First-principles data

Compound & Symmetry & System & measured & Theory & Remark & Result \\
\hline
orthorhombic CdMgTe$_{2}$ & Amm2, orthorhombic & - & - & DFT-r2SCAN & - & cell volume per atom 35 Å³/atom \\
Cd6S2Se3Te & P3m1 & - & - & PBE0 & - & theoretical band gap E$_{g}$ 1.5 eV \\
trigonal Cs$_{6}$Te$_{2}$SeS & P3, trigonal & - & - & PET-MAD-S 1.6 (machine-learned potential) & - & VRH shear modulus G 6.81 GPa; VRH Young's modulus 17.38 GPa; second-order elastic constant C$_{11}$ 21.78 GPa; second-order elastic constant C$_{12}$ 8.92 GPa; second-order elastic constant C$_{13}$ 9.26 GPa; second-order elastic constant C$_{33}$ 18.10 GPa \\
B2 CaO & - & - & CaO (Fm-3m): volume 13.94 Å³/atom (298 K, diffraction) & DFT-r2SCAN & - & cell volume per atom 12 Å³/atom \\
rhombohedral AuPtLaZn & R3m, rhombohedral & - & - & DFT-PBEsol & - & directionally averaged resistivity–mean free path product 14.53 10⁻¹⁶ Ω m²; ρλ figure of merit for basal-plane transport 12.34 10⁻¹⁶ Ω m²; (ρλ)_c 22.52 10⁻¹⁶ Ω m²; Voigt-Reuss-Hill Poisson ratio ν$_{VRH}$ 0.346; longitudinal wave velocity of the polycrystalline aggregate 3.519 km/s; v$_{t}$ (polycrystal) 1.709 km/s \\
orthorhombic BaSi$_{2}$ & - & +1.5% uniaxial strain along [001] & unstrained BaSi2 (Pnma): band gap 1.24 eV (diffuse reflectance) & DFT-HSE06 & - & theoretical band gap E$_{g}$ 1.4 eV \\
Al5Bi2AsSb2 & R3m & - & - & r2SCAN+SOC & - & E$_{f}$ -0.2 eV per atom \\
cubic ZnNiMg$_{2}$ & Fm$\bar{3}$m, cubic & - & - & PET-OMat-S (machine-learned potential) & - & cell volume per atom 16 Å³/atom \\
MgNi & R-3m & - & - & DFT-r2SCAN & - & near-Fermi-level density of states (DOS, window half-width ≈ 0.2 eV) 0.727 states/eV per atom; Drude plasma energy ħω_p averaged over directions 4.739 eV; intraband plasma energy for polarisation parallel to the basal plane 4.625 eV; unscreened plasma frequency along c 4.960 eV; directionally averaged resistivity–mean free path product 9.217 10⁻¹⁶ Ω m²; ρλ figure of merit for basal-plane transport 9.277 10⁻¹⁶ Ω m² \\
Cd2PbS2Te & Imm2 & - & - & DFT-PBEsol & doubtful: it relaxed to a cell whose proportions differ from the given one's by over 8% & theoretical direct band gap 1.294 eV \\
tetragonal Zn$_{5}$S$_{3}$Se$_{2}$ & I$\bar{4}$m2, tetragonal & - & - & DFT-r2SCAN & without LO-TO splitting & maximum zone-center phonon frequency (no LO-TO splitting) 325 cm⁻¹ \\
rhombohedral IrLiAs$_{2}$O$_{6}$ & R3, rhombohedral & - & - & r2SCAN+rVV10 & - & cell volume per atom 12 Å³/atom \\
tetradymite-type Bi$_{2}$Te$_{2}$Se & R$\bar{3}$m, rhombohedral & +3% uniaxial strain along [1-100], other dimensions held & unstrained Bi2Te2Se (R-3m): highest zone-centre phonon 157.7 cm⁻¹ (8 K, Raman scattering) & PET-OMat-S+D3(BJ) (machine-learned potential) & without LO-TO splitting & maximum zone-center phonon frequency (no LO-TO splitting) 145 cm⁻¹ \\
monoclinic GaB$_{3}$Sb$_{2}$As$_{2}$ & Cm, monoclinic & - & - & DFT-r2SCAN & - & ρ$_{calc}$ 5.702 g/cm³; mean nearest-neighbour distance 2.193 Å; a-axis length 12.22 Å; cell length b 3.679 Å; lattice parameter c 6.514 Å; cell angle beta (conventional cell) 99.80 ° \\
rhombohedral GaIn$_{4}$P$_{3}$As$_{2}$ & R3m, rhombohedral & - & - & DFT-HSE06 & - & theoretical band gap E$_{g}$ 0.7 eV \\
triclinic CaSrSb$_{4}$ & P$\bar{1}$, triclinic & - & - & DFT-PBEsol & - & cell volume per atom 29 Å³/atom \\
tetragonal Rh$_{4}$NbTa$_{3}$ & I4/mmm, tetragonal & - & - & HSE12s & - & theoretical band gap E$_{g}$ 0.0 eV \\
orthorhombic SnZnO$_{3}$ & Amm2, orthorhombic & - & SnZnO3 (R-3): optical gap 3.7 eV (at an unstated temperature, by optical absorption) & DFT (LDA) & - & theoretical band gap E$_{g}$ 0.5 eV \\
hexagonal Re$_{3}$N & P$\bar{6}$m2, hexagonal & - & - & DFT-r2SCAN & - & cell volume per atom 12 Å³/atom \\
rhombohedral NiAuTe$_{2}$ & R$\bar{3}$m, rhombohedral & - & - & SevenNet-l3i5 (machine-learned potential) & - & softest optical mode frequency at q = 0 (negative if unstable) 23.69 cm⁻¹ \\
Kr & P63/mmc & at 2 GPa & Kr (solid, Fm-3m): exciton binding energy 1.53 eV (depends on the exciton model applied); Kr (solid, Fm-3m) at ambient pressure: refractive index 1.346 (at 546.1 nm, solid at the triple point) & HSE06+BSE & - & binding energy E$_{b}$ of the lowest-energy direct exciton 1.199 eV; optical gap (lowest bright exciton) 7.651 eV; refractive index at 589 nm including excitonic effects 1.615 \\
hexagonal MgTi$_{4}$C$_{2}$P & P$\bar{6}$m2, hexagonal & - & - & DFT-PBEsol & - & near-Fermi-level density of states (DOS, window half-width ≈ 0.2 eV) 0.743 states/eV per atom; VRH shear modulus G 41.42 GPa; VRH Young's modulus 112.0 GPa; second-order elastic constant C$_{11}$ 242.1 GPa; second-order elastic constant C$_{12}$ 87.63 GPa; second-order elastic constant C$_{13}$ 62.33 GPa \\
tetragonal La$_{2}$AsS & P4/mmm, tetragonal & - & - & DFT-r2SCAN & without LO-TO splitting & maximum zone-center phonon frequency (no LO-TO splitting) 223 cm⁻¹ \\
NiCuIn & Imma & - & - & DFT-HSE06 & doubtful: it includes the strain energy of another functional's geometry & E$_{f}$ 0.0 eV per atom \\